Computed values

optB86b-vdW run on LaOBr (P4/nmm) finished: cell volume per atom = 21.1 A^3/atom [expt.: volume 21.07 Å³/atom (diffraction)]
r2SCAN run on K₃BaHTe₂ (I4mm) finished: cell volume per atom = 34.7 A^3/atom
r2SCAN+rVV10 run on ThSeS (Pnma) finished: cell volume per atom = 23.6 A^3/atom
r2SCAN run on Be3B3C3N (P63/mmc) finished: cell volume per atom = 7.9 A^3/atom